First-principles data

EAM (force field) run on PtCu4 (R-3m) (remark: without LO-TO splitting) finished: top optical phonon = 263 cm⁻¹
PET-OMAD-S (machine-learned potential) run on trigonal As5 In6 P1 (P3m1, no. 156), +1.2% biaxial strain in the (0001) plane (remark: without LO-TO splitting) finished: top optical phonon = 307 cm⁻¹
MACE-MPA-0 (machine-learned potential) run on cuprite-type Ag₂O (remark: without LO-TO splitting) finished: top optical phonon = 479 cm⁻¹ [expt.: highest zone-centre phonon = 540 cm⁻¹ (powder, 300 K, far-infrared absorption)]
PET-OMAD-S+D3(BJ) (machine-learned potential) run on β-cristobalite SiO₂ (Fd-3m, no. 227), +1.2% uniaxial strain along [111] (remark: without LO-TO splitting) finished: top optical phonon = 1181 cm⁻¹ [expt.: unstrained SiO2 (P42/mnm): highest zone-centre phonon = 966.2 cm⁻¹ (Raman)]
rVV10 run on L10 PdZn (P4/mmm, no. 123), -1.6% uniaxial strain along [001] (remark: without LO-TO splitting) finished: top optical phonon = 194 cm⁻¹
PET-OMat-S (machine-learned potential) run on β-Sn3N4 (P63/m) (remark: without LO-TO splitting) finished: top optical phonon = 735 cm⁻¹
PBEsol run on CsPbBr2I (P4/mmm), +1.6% biaxial strain in the (100) plane (remark: without LO-TO splitting) finished: top optical phonon = 87 cm⁻¹
PBE run on GaAl4P5 (I-4m2), -0.5% biaxial strain in the (001) plane (remark: without LO-TO splitting) finished: top optical phonon = 471 cm⁻¹